Calculated properties

[EV93] SrTiP2O8 [C2/c], Cl on the O site (site 4 of 4), x_Cl = 6.25%: net spin moment of the cell = 1 μB, largest spin moment on one atom = 0.717 μB
[DFT (PBEsol)] ordered W0.5Mo0.5Ge0.5Si1.5 [P4/mmm], Ta on the W site (next to 2 Ge and 8 Si), 1-in-8 replacement: density of states within about 0.4 eV of the Fermi level = 0.186 states/eV per atom
[DFT (PBEsol)] KBiTe2 [R-3m], (11-20) facet, film 9.0 angstroms in thickness: ionization potential = 4.61 eV
[HSE06 hybrid DFT] Heusler TiCu2Al, Re on the Cu site, x_Re = 12.5%: density of states within about 0.4 eV of the Fermi level = 0.330 states/eV per atom
[DFT (PBEsol)] cobalt titanium trioxide [R-3]: volume = 9.9 Å³/atom [experiment: volume 10.31 Å³/atom (diffraction)]
[GW (G0W0 from r2SCAN)] BaTeO4 [P21/c], P substituting for O (site 2 of 4), 1 in 32: calculated widest gap near the Fermi level = 2.826 eV, calculated gap between filled and empty levels = 2.826 eV
[DFT (PBEsol)] Sc4InSe6 [P21/m], Zn on the In site, 1-in-4 replacement: density of states within about 0.4 eV of the Fermi level = 0.338 states/eV per atom
[HSE03] WOF3, freestanding sheet: density of states within about 0.4 eV of the Fermi level = 0.460 states/eV per atom
[HSEsol] Co5Pt2 [C2/m], (001) facet, film 17.1 angstroms in thickness: work function = 4.52 eV
[GAM] CoVS3 [P21/m], (100) surface, 11.6 Å film (remark: doubtful: the gap is so narrow that the bands may be crossed or inverted): calculated smallest direct gap = 0.053 eV
[r2SCAN meta-GGA] Y3Zn2Ga [P-3m1], (11-20) facet, film 10.0 angstroms in thickness: work function = 3.60 eV
[r2SCAN meta-GGA] IrRhGe4 [I41/amd]: density of states within about 0.4 eV of the Fermi level = 0.390 states/eV per atom
[SevenNet-0 (machine-learned potential)] NaCaLaF6 [P3], neutral F-site vacancy (next to 2 Ca, 8 F, 1 La and 1 Na), 27-site supercell, all Δμ = 0 relative to the elemental phases: formation energy = 5.66 eV
[r2SCAN meta-GGA] AuAsO4 [I-4]: bulk modulus = 58 GPa
[PET-OMAD-S (machine-learned potential)] Mg2AlNb6C3 [Cm]: bulk modulus = 131 GPa
[rMS-RPBEl] Ca2IrGaO6 [C2/m] (remark: doubtful: it includes the strain energy of another functional's geometry): formation energy = -1.72 eV/atom